Computed values

Calculations on TiMo2AlN4 (#156) with MS1 yield a density of states within about 0.2 eV of the Fermi energy of 0.399 states/eV per atom.
With rev-vdW-DF2, we obtain for SrCu2Te2 (#139) a volume per atom of 24.8 Å³/atom.
With HSE06, we obtain for Ag3PS4 (#215) (+1.5% (111) biaxial strain) a calculated energy gap of 1.18 eV. When unstrained Ag3PS4 (Pmn21) is measured, the band gap is 2.43 eV (powder, diffuse reflectance).
With BEEF-vdW, we obtain for AuCa (#63) (remark: doubtful: it relaxed to a cell whose proportions differ from the given one's by over 8%) a calculated energy gap of 0.00 eV.
With HSE12, we obtain for TiIr2Ga (#225) (at the lattice parameters of MnIr2Ga) a density of states within about 0.2 eV of the Fermi energy of 0.711 states/eV per atom and a mean Fermi speed of 2.952 10⁵ m/s.
Calculations on Rb4I3BrF4 (#38) with r2SCAN yield a lowest zone-centre optic mode frequency (negative when imaginary) of 30.64 cm-1, an orientationally averaged electronic relative permittivity ε_r,∞ of 2.825 and a long-wavelength index of refraction (isotropic average) of 1.681.
Calculations on BaPO3 (#225) with HSE06 yield a calculated energy gap of 2.02 eV.
Calculations on TiTaMo2O6 (#146) with PBEsol yield a lowest zone-centre optic mode frequency (negative when imaginary) of 109.3 cm-1.
With r2SCAN, we obtain for HgPb2I3Cl (#8) a volume per atom of 48.6 Å³/atom.
With LDA, we obtain for CGe13 (#119) a density of states within about 0.4 eV of the Fermi energy of 0.085 states/eV per atom.
With PBEsol, we obtain for TaTiMo2P4 (#25) an E_f of -0.95 eV/atom.
With rVV10, we obtain for MoCl6 (P-31m) (at 1.5 GPa) (remark: without LO-TO splitting) a highest Γ-point phonon frequency of 374 cm-1.